Computed values

According to DFT (LDA), TiAgCuAl (#99) has an average DOS within approximately ±0.2 eV of the Fermi level of 0.719 states/eV per atom and a ⟨v_F⟩ of 3.733 10⁵ m/s. In the lab, unstrained Mg2Si (Fm-3m) shows a volume of 21.34 Å³/atom (diffraction). According to rSCAN, antifluorite Mg2Si (+1.2% strain applied along the [111] axis) has a volume of 21.2 Å³ per atom. As measured, BaAlGeH (P3m1) at ambient pressure has a highest zone-centre phonon of 1250 cm⁻¹ (powder, infrared and inelastic neutron scattering). According to DFT (PBEsol), BaAlGeH (#156) (P = 8 GPa) (remark: without LO-TO splitting) has a highest phonon wavenumber at q = 0 (without LO–TO splitting) of 1230 1/cm. In experiments on AlPO4 (phase not stated), the optical gap is 8.1 eV. According to vdW-DF-C09, AlPO4 (#82) (remark: doubtful: it relaxed to a cell whose proportions differ from the given one's by over 8%) has a computed band gap of 5.83 eV. At the DFT (LDA) level, CsCl-type SiRu shows a bulk modulus B_0 of 286 GPa. According to GFN1-xTB (tight binding), B2NAs (#115) (-1.5% strain applied along the [110] axis) has a computed band gap of 2.03 eV. According to PET-OMat-S (machine-learned potential), HgZn2SSe2 (#119) has a ΔH_f of -0.54 eV/atom. According to PW91, cubic ZrAl3 (remark: doubtful) has a ⟨v_F⟩ of 7.010 10⁵ m/s.